Calculated properties

Na2FeSO4F3 in P2_1/m was studied in r2SCAN+U, where its phonon cut-off frequency ν_max equals 1271 1/cm, its ωLO,max at Γ equals 1264 1/cm, its DOS-weighted average phonon frequency ωav equals 378 1/cm, its first-moment Debye temperature equals 725 K, its largest phonon band gap equals 309 1/cm and its ZPVE equals 70.3 meV atom⁻¹.

La2CuInS5 in Cmc21 was studied in r2SCAN meta-GGA, where its phonon cut-off frequency ν_max equals 335 1/cm, its ωLO,max at Γ equals 332 1/cm, its DOS-weighted average phonon frequency ωav equals 175 1/cm, its first-moment Debye temperature equals 336 K, its largest phonon band gap equals 0 1/cm and its ZPVE equals 32.5 meV atom⁻¹.

GaAl2As3 in Cc was studied in r2SCAN meta-GGA, where its phonon cut-off frequency ν_max equals 386 1/cm, its ωLO,max at Γ equals 386 1/cm, its DOS-weighted average phonon frequency ωav equals 221 1/cm, its first-moment Debye temperature equals 423 K, its largest phonon band gap equals 75 1/cm and its ZPVE equals 41.0 meV atom⁻¹.

Within r2SCAN+rVV10, K2AuP in Cmcm is found to have a phonon cut-off frequency ν_max of 328 1/cm, a DOS-weighted average phonon frequency ωav of 131 1/cm, a first-moment Debye temperature of 251 K, a largest phonon band gap of 29 1/cm, a ZPVE of 24.3 meV atom⁻¹ and a cv at 298 K of 0.312 kJ/(kg K).

Within r2SCAN meta-GGA, K3SeO4F in I4/mcm is found to have a phonon cut-off frequency ν_max of 918 1/cm, an ωLO,max at Γ of 918 1/cm, a DOS-weighted average phonon frequency ωav of 280 1/cm, a first-moment Debye temperature of 538 K, a largest phonon band gap of 419 1/cm and a ZPVE of 52.2 meV atom⁻¹.

Within r2SCAN+rVV10, bromine monochloride (BrCl) in Cmcm is found to have a phonon cut-off frequency ν_max of 283 1/cm, an ωLO,max at Γ of 281 1/cm, a DOS-weighted average phonon frequency ωav of 137 1/cm, a first-moment Debye temperature of 262 K, a largest phonon band gap of 0 1/cm and a ZPVE of 25.4 meV atom⁻¹.

Within r2SCAN meta-GGA, open-framework Si (Si24) in Cmcm is found to have a phonon cut-off frequency ν_max of 529 1/cm, a DOS-weighted average phonon frequency ωav of 333 1/cm, a first-moment Debye temperature of 640 K, a largest phonon band gap of 0 1/cm, a ZPVE of 62.0 meV atom⁻¹ and a cv at 298 K of 0.704 kJ/(kg K). Experiment gives Si (Fd-3m) a Debye temperature of 645 K (compiled low-temperature limit).

Within r2SCAN+U, WPO5 in P2_12_12_1 is found to have a phonon cut-off frequency ν_max of 1267 1/cm, an ωLO,max at Γ of 1266 1/cm, a DOS-weighted average phonon frequency ωav of 475 1/cm, a first-moment Debye temperature of 912 K, a largest phonon band gap of 145 1/cm and a ZPVE of 88.4 meV atom⁻¹.